First-principles data

When Ir5CrSc6 in Immm (at 1.5 GPa) is calculated with DFT-PBEsol, the net magnetization is 0.24 μB/atom.
When AlNiMn6 in Pm-3 is calculated with DFT-PBEsol, the electronic density of states near the Fermi level (within about 0.2 eV) is 1.481 states/eV per atom, the degree of spin polarisation around E_F is 26.84 % and the highest spin magnetic moment among all atomic sites is 0.281 Bohr magnetons.
We ran r²SCAN+rVV10 on C6N6O3 in P21 (+2.25% biaxial strain in the (001) plane) and found that its strain-induced change in total energy is 0.571 meV/atom and its average in-plane stress (tensile positive) is 0.254 GPa.
When W2S3 in P21/m (+0.5% biaxial strain in the (001) plane) is calculated with GFN1-xTB (tight binding), the calculated VBM–CBM gap is 0.00 eV.
We ran DFT-PBEsol on Cr2VHfN2 in Amm2 and found that its enthalpy of formation is -0.80 eV/atom.
When TmKS2 in R-3m is calculated with DFT-r2SCAN, the net magnetization is 0.50 μB/atom.
We ran PET-OMat-S (machine-learned potential) on Ni2Co3Mn3 in Immm and found that its average volume per atom is 11.5 Å3/atom.
When Pd2Au2In3Sn in Pmm2 is calculated with DFT-PBEsol, the electronic density of states near the Fermi level (within about 0.2 eV) is 0.331 states/eV per atom.
We ran DFT-r2SCAN on Pb2Zr3O8 in C2/m and found that its calculated E_g (direct) is 3.691 eV.
In the lab, CuRh2Se4 (Fd-3m) shows a band gap of 0 eV (a metal, no gap). We ran DFT (LDA) on CuRh2Se4 in Fd-3m and found that its calculated VBM–CBM gap is 0.00 eV.
When CrN2 in P63/mmc is calculated with DFT-r2SCAN, the calculated VBM–CBM gap is 0.71 eV.
We ran DFT-PBEsol on NbMnGa in P63/mmc and found that its calculated VBM–CBM gap is 0.00 eV.